With DFT-PBE, we obtain for Al2 Fe1 Ni1 [No. 225] a cell volume per atom of 11.9 Å^3/atom.

Calculations on Y2PS [P4/mmm] with AM05 yield a cell volume per atom of 21.2 Å^3/atom.

With DFT (r2SCAN), we obtain for ordered Ga0.5Al0.5As0.75P0.25 [No. 42] a cell volume per atom of 22.2 Å^3/atom.

With DFT (r2SCAN), we obtain for Al1 Ge1 Ru2 [No. 123] a cell volume per atom of 13.3 Å^3/atom.

With DFT-PBEsol, we obtain for ordered Mg1.5Cd0.5H3F [No. 38] a cell volume per atom of 10.9 Å^3/atom.

With DFT-PBEsol, we obtain for Hf3ZrO8 [I-42m] a cell volume per atom of 10.9 Å^3/atom.

Calculations on B1 scandium monosulfide with MACE-MPA-0 (machine-learned potential) yield a cell volume per atom of 17.6 Å^3/atom. In experiments on it, the volume is 17.23 Å³/atom (diffraction).

Calculations on C1 N4 Zr5 [No. 139] with DFT-PBE yield a cell volume per atom of 12.3 Å^3/atom.

With DFT-PBEsol, we obtain for Cu1 Hf1 Zr1 [No. 12] a cell volume per atom of 18.5 Å^3/atom.

Calculations on B3Sb2As [Imm2] with DFT-PBEsol yield a cell volume per atom of 16.4 Å^3/atom.

Calculations on CuAu-ordered AlGaN2 [P-4m2] with SevenNet-l3i5 (machine-learned potential) yield a cell volume per atom of 11.2 Å^3/atom.

Calculations on Ag2 Al2 Cu1 [No. 71] with DFT-PBE yield a cell volume per atom of 15.9 Å^3/atom.

With DFT-PBE, we obtain for diamond cubic silicon [No. 227] a cell volume per atom of 20.5 Å^3/atom. In experiments on it, the volume is 20.02 Å³/atom (300 K, diffraction).

Calculations on Mo1 N2 Ti1 [No. 164] with MACE-MPA-0 (machine-learned potential) yield a cell volume per atom of 9.9 Å^3/atom.

With DFT (r2SCAN), we obtain for ThPd2Si2 [I4/mmm] a cell volume per atom of 17.8 Å^3/atom.

With MACE-MPA-0 (machine-learned potential), we obtain for silicon carbide [No. 194] a cell volume per atom of 9.1 Å^3/atom. In the lab, SiC (24-layer polytype, R3m) shows a volume of 10.37 Å³/atom (diffraction).

With PET-OMat-S+D3(BJ) (machine-learned potential), we obtain for antifluorite Li2S [Fm-3m] a cell volume per atom of 14.3 Å^3/atom. Experimentally, it has a volume of 15.62 Å³/atom (diffraction).

Calculations on 3R-tungsten disulphide [No. 160] with vdW-DF yield a cell volume per atom of 19.8 Å^3/atom. Measurements on WS2 (R3m) find a volume of 17.74 Å³/atom (diffraction).

With DFT-PBE, we obtain for Ge1 Si10 Sn1 [No. 1] a cell volume per atom of 21.8 Å^3/atom.

Calculations on rock-salt gadolinium mononitride with DFT-PBE yield a cell volume per atom of 15.5 Å^3/atom. Measurements on it find a volume of 15.62 Å³/atom (diffraction).

With PBEsol+D3(BJ), we obtain for ordered Cs0.25K0.25Rb0.5I0.5Br0.5 [No. 119] a cell volume per atom of 43.0 Å^3/atom.

With MACE-MPA-0+D3(BJ) (machine-learned potential), we obtain for ordered W0.5Mo0.5SSe [No. 8] a cell volume per atom of 19.0 Å^3/atom.

With DFT-PBE, we obtain for lithium osmate [No. 167] a cell volume per atom of 10.1 Å^3/atom.

With DFT-PBEsol, we obtain for Co1 Ir2 [No. 15] a cell volume per atom of 12.8 Å^3/atom.